Computed values

Q: What does r2SCAN+rVV10 give for trigonal Zn2Sr4Sb2S3 [P-3m1]?
A: The calculated band-gap energy is 0.6 eV.

Task: estimate the r²SCAN result for rhombohedral SnGeO3 [R-3].
Answer: shear modulus μ 27 GPa and elastic modulus (E) 65 GPa

Task: estimate the r²SCAN result for monoclinic CuAg3S3 [P21/m].
Answer: ρ_calc 4.75 g cm⁻³, E_compound − E_competing phases 153 meV/atom, E_coh per atom 3.07 eV per atom and DOS at the Fermi level 0.54 per eV per atom

Q: What does r²SCAN give for hexagonal SnRh [P6/mmm]?
A: The average volume per atom is 19 Å3/atom.
When SnRh (P213) is measured, the volume is 16.92 Å³/atom (diffraction).

Q: What does r²SCAN give for LiMnPt2 [I4/mmm]?
A: The ρ_calc is 13.38 g cm⁻³, the E_compound − E_competing phases is 31 meV/atom, the E_coh per atom is 4.71 eV per atom and the DOS at the Fermi level is 0.32 per eV per atom.

Q: What does r²SCAN give for V2RuHg [P4/nmm]?
A: The average volume per atom is 16 Å3/atom.

Q: What does r²SCAN give for monoclinic Al3CuPN5(001) [P21]?
A: The surface energy γ is 2.1 J/m^2.

Q: What does GGA-PBEsol give for the (11-22) surface of Ta6CN2 [P312]?
A: The surface energy γ is 3.4 J/m^2.

Task: estimate the r²SCAN result for monoclinic Mo2Na2O7(110) [C2/m].
Answer: ionisation energy 7.8 eV

Task: estimate the r²SCAN result for hexagonal Pt9Sc5Si7 [P-6].
Answer: ΔEf -1.2 eV per atom

Task: estimate the r²SCAN result for cubic Co20Ta3B6 [Fm-3m].
Answer: magnetization M 0.8 μB/atom

Q: What does r2SCAN+rVV10 give for tetragonal ZnCdHg2Se4 [I-4]?
A: The magnetization M is 0.0 μB/atom.

Task: estimate the r²SCAN result for tetragonal HgCuPd6RhRuSc10 [P4mm].
Answer: magnetization M 0.0 μB/atom

Task: estimate the r²SCAN result for monoclinic Cu2B2O3I2 [C2].
Answer: average volume per atom 19 Å3/atom

Q: What does r²SCAN give for orthorhombic Al2CuRh(112) [Cmme]?
A: The work function Φ is 4.6 eV.

Q: What does RPBE give for tetragonal CoBaGeO [P4/nmm] (compare: mixture)?
A: The GGA-RPBE atomic volume is 18.48 Å3/atom, the RPBE enthalpy of formation ΔHf at 0 K is -1.199 eV per atom and the RPBE max. site moment is 0.00 μ_B.

Q: What does r²SCAN give for W7Si14N28F [P-6]?
A: The ΔEf is -1.1 eV per atom.

Q: What does r²SCAN give for Ni4Zn3Ge [Im-3m]?
A: The ρ_calc is 8.94 g cm⁻³, the E_compound − E_competing phases is 19 meV/atom, the E_coh per atom is 3.60 eV per atom and the DOS at the Fermi level is 0.50 per eV per atom.

Q: What does HSE give for orthorhombic SnPtTe [Pca21]?
A: The calculated band-gap energy is 0.2 eV.

Q: What does r²SCAN give for Fe2VAl [P4/mmm]?
A: The magnetization M is 0.0 μB/atom.

Q: What does a search for hops corrected in HSE06 (with a learned potential, which alone relaxed some or all structures) give for monoclinic Sn5O6 [P21/c] (ion: O, by: vacancy, directions: 1) (remark: here with no correction for the supercell's size)?
A: The V_O hopping barrier E_mig for the easiest percolating pathway at the HSE06 level is 0.15 eV.

Task: estimate the r2SCAN+rVV10 result for rhombohedral AlCdSbS(01-18) [R3m].
Answer: surface energy γ 0.7 J/m^2

Task: estimate the r2SCAN+D4 result for LuI2 [P-3m1].
Answer: shear modulus μ 10 GPa and elastic modulus (E) 26 GPa

Q: What does r²SCAN give for rhombohedral Bi3LuO6(11-20) [R-3]?
A: The surface energy γ is 0.2 J/m^2.

Q: What does r2SCAN+U give for cubic Cu3Li2F8 [P4332]?
A: The average volume per atom is 12 Å3/atom.

Q: What does r2SCAN+U give for rhombohedral WMgCa2O6 [R3]?
A: The ρ_calc is 5.46 g cm⁻³ and the E_compound − E_competing phases is 23 meV/atom.

Q: What does r²SCAN give for orthorhombic Zr3AsSe [Pnma] (no spin)?
A: The ΔEf is -1.2 eV per atom.

Task: estimate the HSE result for monoclinic WSn2O5 [C2/m].
Answer: calculated direct gap Eg^dir 3.74 eV, calculated electronic band gap Eg with SOC included 3.18 eV, ρ_calc 5.97 g cm⁻³ and E_compound − E_competing phases 65 meV/atom

Q: What does GGA-PBEsol give for tetragonal AlZn2Zr(113) [P4/mmm]?
A: The surface energy γ is 1.9 J/m^2.

Task: estimate the r²SCAN result for orthorhombic InZn2CdPt4Ba4 [P222].
Answer: average volume per atom 27 Å3/atom

Task: estimate the band alignment (HSE06, as a correction to r2SCAN+rVV10) result for the (001) surface of Mg3CdS4 [I4/mmm] (against: water).
Answer: height of the HSE06 conduction band edge above the water reduction level at pH 7 0.61 eV, HSE06 driving force for water oxidation at pH 7 0.11 eV and lower of the HER and OER driving forces at pH 7 for the most stable facet (HSE06) 0.11 eV

Q: What does r²SCAN give for tetragonal Zr6GeSb(310) [P-4]?
A: The surface energy γ is 1.6 J/m^2.